α-LiH₂N in I-4, #82 (at 2 GPa) was studied in DFT (PBEsol), where its static dielectric constant equals 6.3.
TiHf3C3N in R3m was studied in MACE-MPA-0 (machine-learned potential) (remark: without LO-TO splitting), where its highest zone-center phonon equals 667 cm⁻¹.
CuVS2 in P-3m1 was studied in MACE-MPA-0 (machine-learned potential) (remark: not the ground state), where its shear modulus (Hill average) equals 26.06 GPa, its Young's modulus (Hill average) equals 70.19 GPa, its elastic constant C11 equals 111.8 GPa, its elastic constant C12 equals 38.28 GPa, its elastic constant C13 equals 63.79 GPa and its elastic constant C33 equals 152.4 GPa.
Within DFT (PBE), CsCrP₂Te₇ in C2, #5 (remark: doubtful: the gap is so narrow that the bands may be inverted) is found to have a hole mass (harmonic mean over directions) of 0.909 m_e.
Within DFT (PBEsol), a sheet of BiSbS3 (+1.5% uniaxial strain in its plane, at right angles to a shortest lattice vector, other dimensions held) is found to have a mean distance to the nearest neighbour of 2.727 Å, a height between the outermost atoms of 6.480 Å, a shortest distance from Bi to its first shell of neighbours of 2.715 Å and a longest distance from Bi to its first shell of neighbours of 2.954 Å.
BaSr₂Nb₃O₉ in P4/mmm, #123 was studied in DFT (PBEsol), where its formation energy equals -2.99 eV per atom.
Sr₂Hf₇O₁₆ in R-3, #148 (-0.75% biaxial strain in the (0001) plane) was studied in DFT (PBE), where its theoretical band gap equals 4.46 eV.
ordered Mg₀.₅Zn₀.₅O in P3m1, #156 was studied in DFT (PBEsol), where its bulk modulus equals 133 GPa.
Au7Ag3Sn2Bi3 in P3m1 was studied in PET-OMAD-S (machine-learned potential), where its formation energy equals 0.04 eV per atom.
ordered CdS₀.₅Te₀.₅ in P3m1, #156 (P3m1 order with 12% unlike pairs) was studied in PET-MAD-S 1.6 (machine-learned potential), where its volume equals 29.9 Å³ per atom.
Within DFT (PBEsol), cubic CsGeI3 in Pm-3m (remark: without LO-TO splitting) is found to have a highest zone-center phonon of 73 cm⁻¹.
Within DFT (PBEsol), a 2D sheet of GeBiSbTe₄ (+1% biaxial strain in its plane) is found to have a mean distance to the nearest neighbour of 2.980 Å, a height between the outermost atoms of 10.93 Å, a shortest distance from Ge to its first shell of neighbours of 2.820 Å and a longest distance from Ge to its first shell of neighbours of 2.820 Å.
In experiments on CsBr (Pm-3m), the highest zone-centre phonon is 76.39 cm⁻¹ (measured phonon dispersion). CsCl-type CsBr was studied in PET-OMat-S (machine-learned potential) (remark: without LO-TO splitting), where its highest zone-center phonon equals 54 cm⁻¹.
Within vdW-DF2, rock-salt HfC in Fm-3m, #225 is found to have a density of states within about 0.2 eV of the Fermi level of 0.140 states/eV per atom.
VAu₄ in I4/m, #87 (+1.2% biaxial strain in the (110) plane) was studied in DFT (LDA), where its theoretical band gap equals 0.00 eV.
TiCoMoAl in F-43m, #216 was studied in DFT (PBE), where its density equals 6.579 g/cm³, its mean distance to the nearest neighbour equals 2.660 Å, its lattice constant a equals 6.144 Å and its mean distance from the Co site to its 8 nearest neighbours equals 2.660 Å.